According to r2SCAN+D4+SOC, Mg₂InBi (1 0 0) [Pmmn, #59] (slab thickness = 13.3 Å) (remark: doubtful: the cells may differ in a second way, such as a distortion that only some of them made, so their differences needn't come from the stated change) has an E_vac − E_F of 3.8 eV. At the EAM (force field) level, Co₃Ag [P6̄m2, #187] shows a compression modulus of 155 GPa. At the SevenNet-0 (machine-learned potential) level, Ca₂PdAu (0 1 0) [P2₁/m, #11] (slab thickness = 4.5 Å) shows an E_surf of 0.6 J m⁻². According to SOGGA, InPd2SnBi [C2/m] has a volume per atom of 22 A^3/atom. At the vdW-DF-C09 level, MoInO4 [Cmmm] shows a magnetization M of 0.2 μB per atom. At the HSE level, U₂SbN₂ [I4/mmm, #139] shows a magnetization M of 0.6 μB per atom. At the r²SCAN level, Sc₂ZrTaNi₈Ga₄ [Imm2, #44] shows a crystal density of 8.213 g/cm³, a mean nearest-neighbour distance of 2.465 Å, a lattice constant a of 4.035 Å, a unit cell dimension b of 15.93 Å, a lattice parameter c of 6.988 Å and a mean bond length at the Zr site for 8-fold coordination of 2.668 Å. According to r2SCAN+D3(BJ)-ATM, Y₅Ga₄ [C2/m, #12] has an enthalpy of formation of -0.7 eV per atom. At the LDA level, Au incorporated on the Pt sublattice (Au_Pt) in Zr₄PtGa₃ [Pmm2, #25] (1 of 4 replaced) (remark: doubtful: it includes the strain energy of another functional's geometry) shows a ΔE_sub of 1.1 eV. According to PBEsol+DMFT, K₂MnGeF₆ [R3̄, #148] has a theoretical band gap of 4.9 eV. At the TM level, neutral antisite As on the Sb sublattice (As_Sb) (site 1 of 2) in In₄AsSb₃ [I4̄2m, #121] (32-atom host supercell) shows a theoretical energy gap between occupied and unoccupied states of 0.000 eV. At the PBEsol+DMFT level, Sr₂FeTaO₆ (0 1 0) [P2₁/c, #14] (slab thickness = 8.4 Å) (remark: not the ground state) shows a max. long-lived d moment (PM state) of 4.710 μ_B and a largest instantaneous d-shell moment m_inst of 4.738 μ_B. According to MS-PBEl, Ir incorporated on the Pd sublattice (Ir_Pd) in kotulskite (palladium monotelluride) (1 of 16 replaced) has an electronic density of states near the Fermi level (within about 0.4 eV) of 0.508 states/eV per atom. According to LDA, neutral antisite As on the Al sublattice (As_Al) (site 2 of 2) in InAl₂BAs₄ [R3m, #160] (32-atom host supercell) has a total spin magnetic moment of the cell of 0.000 μ_B and a maximum local spin moment of 0.000 μ_B. According to HSE, vanadium trioxide [R3̄, #148] (remark: doubtful) has a theoretical band gap of 0.3 eV. Experiment gives V2O3 (phase not stated) a band gap of 0.6 eV (approximate, insulating phase below about 150 K). According to GGA-PBEsol, the neutral Al vacancy (V_Al) in CrPt₂Al [P4/mmm, #123] (32-atom supercell, referenced to the pure elements) has an E_f of 2.9 eV. At the LDA level, Ca incorporated on the Mg sublattice (Ca_Mg) in MgWRh₆ [P4/mmm, #123] (1 of 4 replaced) shows an electronic density of states near the Fermi level (within about 0.4 eV) of 0.886 states/eV per atom. At the BEEF-vdW level, P incorporated on the N sublattice (P_N) in Ba₂RhAgN [P4/mmm, #123] (1 of 6 replaced) shows a ΔE_sub of -0.3 eV. At the mBEEF level, Fe incorporated on the Sb sublattice (Fe_Sb) in tetradymite-type Sb₂SeTe₂ (1 of 14 replaced) (remark: doubtful: it includes the strain energy of another functional's geometry) shows a ΔE_sub of 0.5 eV. At the PET-OMat-S (machine-learned potential) level, a neutral Au interstitial (Auᵢ) in Au₃In [Pm3̄m, #221] (supercell of 32 atoms, under gold-rich conditions) shows an E_f of 1.2 eV. According to PET-OMAD-S+D3(BJ) (machine-learned potential), the neutral Hf vacancy (V_Hf) in Hf₂Sn₃S₁₀ [P3̄m1, #164] (45-atom supercell, referenced to the pure elements) has an E_f of 7.2 eV. According to r²SCAN, the neutral Au vacancy (V_Au) (next to 4 Al, 6 Au, 3 Mg and 1 Sc) in MgScAu₄Al₂ [R3̄m, #166] (32-atom host supercell) has an average nearest-neighbor outward relaxation at the defect site of -0.056 Å and a largest displacement of a host atom of 0.186 Å. At the HSEsol level, the neutral As vacancy (V_As) in MgAs₂O₆ [P3̄1m, #162] (27-atom host supercell) shows a theoretical widest band gap in the vicinity of the Fermi level of 2.233 eV, a theoretical energy gap between occupied and unoccupied states of 1.425 eV, a total spin magnetic moment of the cell of 5 μ_B and a maximum local spin moment of 0.650 μ_B. At the r²SCAN level, Pb₂SnS₂Te (112̄0) [P3̄m1, #164] (slab thickness = 4.3 Å) shows a conduction band minimum below the vacuum level of 3.3 eV. At the GGA-PBEsol level, Ba4Cd2AsP3 [Cm] shows a volume per atom of 30 A^3/atom. At the HSE level, KAsSeO₆ [P312, #149] shows a volume per atom of 14 A^3/atom. At the r²SCAN level, BaSrCuSb [F4̄3m, #216] shows a lattice constant a of 8.058 Å, a crystal density of 5.208 g/cm³, a mean nearest-neighbour distance of 3.489 Å and a mean bond length at the Cu site for 8-fold coordination of 3.489 Å. According to rev-vdW-DF2, Si incorporated on the Ge sublattice (Si_Ge) (site 1 of 3) in Y₂Ni₃TiGe₄ [C222, #21] (1 of 12 replaced) has an electronic density of states near the Fermi level (within about 0.4 eV) of 0.512 states/eV per atom. At the r²SCAN level, AgZnPS₄ [I4̄, #82] shows a volume per atom of 22 A^3/atom. Measurements on AgZnPS4 (Pna21) find a volume of 20.59 Å³/atom (diffraction). According to GGA-PBEsol, the (11-20) surface of Rh3NiGa2 [P-3m1] (8.4 Å film) has an electronic density of states near the Fermi level (within about 0.2 eV) of 0.979 states/eV per atom, an electron spin polarization in an energy window around E_F of -15.66 % and a maximum local spin moment of 0.449 μ_B. At the N12 level, a neutral P vacancy (5-fold site) in La3Cu4P4O2 [I4/mmm] (26-atom cell, from the pure elements) (remark: doubtful: it includes the strain energy of another functional's geometry) shows an E_f of 1.7 eV. According to GGA-PBEsol, Pd₈Cu₃ [C2/m, #12] has a lattice constant a of 8.566 Å, a unit cell dimension b of 3.777 Å and a lattice parameter c of 9.694 Å.